Computed values

Compound, Symmetry, Case, Theory, Remark, Result, experiment
FeAlTiO5, Cmc21, (023) surface, DFT (r2SCAN), may be polar, surface energy 1.02 J/m2, -
intermetallic HfNb2Mo, No. 216, (110) surface plane, DFT (r2SCAN), -, surface energy 2.15 J/m2, -
CaAlSiN3, Cc, -, DFT (r2SCAN), -, formation energy -1.53 eV/atom, -
lithium thorium nitride Li2ThN2, No. 164, -, DFT (r2SCAN), -, volume 13.0 Å³/atom, Li2ThN2 (P-3): volume 13.11 Å³/atom (diffraction)
β-niobium subnitride, No. 162, (21-31) surface plane, DFT (r2SCAN), -, surface energy 2.68 J/m2, -
intermetallic HfCuGa, No. 194, -, DFT (r2SCAN), -, volume 16.0 Å³/atom, -
MgZrO3, R-3, (0001) surface, DFT (r2SCAN), -, ionization potential 6.12 eV, -
copper magnesium oxide Cu2MgO3, No. 59, -, derived from VASP (r2SCAN) and from the RPA on formation and cohesion (on r2SCAN's orbitals), -, disagreement between the RPA's formation energy and the functional's 0.04 eV per atom, -
ordered Pd2Sn0.5Si0.5, No. 26, -, r2SCAN+rVV10, -, formation energy -0.59 eV/atom, -
Zr5Sn3, P63/mcm, -, DFT (PBEsol), -, volume 22.1 Å³/atom, -
intermetallic Ag2Au2In, No. 15, (20-1) surface plane, DFT (r2SCAN), -, surface energy 0.81 J/m2, -
ordered Hf0.5Ti0.5O2, No. 2, -, r2SCAN+U, -, volume 10.9 Å³/atom, -